Calculated properties

| Compound | Symmetry | Case | Method | Remark | Result | experiment |
|---|---|---|---|---|---|---|
| alpha-BeSO<sub>4</sub> | - | - | DFT-PBEsol | - | enthalpy of formation -1.9 eV per atom | formation enthalpy = -1200.8 kJ/mol (tetragonal, 298 K) |
| perovskite KCoF<sub>3</sub> | - | on the r2SCAN+U structure | r2SCAN+U with independent particles and r2SCAN+U's gap, at long wavelengths | - | n 1.54; birefringence Δn 0.00216 | refractive index = 1.475 (at 589 nm) |
| Na<sub>3</sub>AlF<sub>6</sub> | P2<sub>1</sub>/c | - | AM05 | - | unit-cell edge length a 5.463 Å; unit cell dimension b 5.663 Å; lattice constant c 9.572 Å; interaxial angle β 124.72 ° | a = 5.392, b = 5.601, c = 7.756 Å (monoclinic alpha phase, powder, 5 K, P21/n setting, neutron diffraction, on the paper's own axes) |
| YbTe | Fm-3m | - | vdW-DF3-opt2 | without LO-TO splitting | highest optical phonon frequency at Γ 121 cm^-1 | zone-centre TO phonon = 98 cm⁻¹ (IR) |